Q: What does MACE-MPA-0 (machine-learned potential) give for CaCu$_{2}$La$_{2}$O$_{6}$ in I4/mmm, #139?
A: The bulk modulus is 134 GPa.

Q: What does hybrid DFT (HSE06) give for Cr3Si-type Mo$_{3}$Si?
A: The volume is 14.3 Å³/atom.
When it is measured, the volume is 14.61 Å³/atom (diffraction).

Task: estimate the PET-OMat-S (machine-learned potential) result for the (010) surface of Au4Sn2Bi3 in C2/m (4.2 Å film).
Answer: surface energy 0.34 J/m2

Task: estimate the DFT-PBEsol result for Cu$_{2}$S$_{3}$SiTeZn in Cm, #8 (remark: doubtful).
Answer: hole mass (harmonic mean over directions) 0.674 m_e

Q: What does DFT-PBEsol give for a (110) slab of B2 LiTl (21.7 Å film)?
A: The work function is 3.59 eV.

Task: estimate the WC result for a La$_{\mathrm{Sr}}^{0}$ center in LaPSeSr in R3m, #160 (28-atom cell).
Answer: calculated widest gap near the Fermi level 0.798 eV and calculated gap between filled and empty levels 0.000 eV

Q: What does HISS give for a (0001)-oriented slab of Co (about 10 Å thick, with Ir for the outermost Co)?
A: The work function is 5.58 eV.

Q: What does hybrid DFT (HSE06) give for BeCdS$_{2}$Te$_{2}$Zn$_{2}$ in Pm, #6?
A: The energy of mixing from Cd3BeS2Te2 and Zn3BeS2Te2 in the Pm structure is -1.608 meV/atom.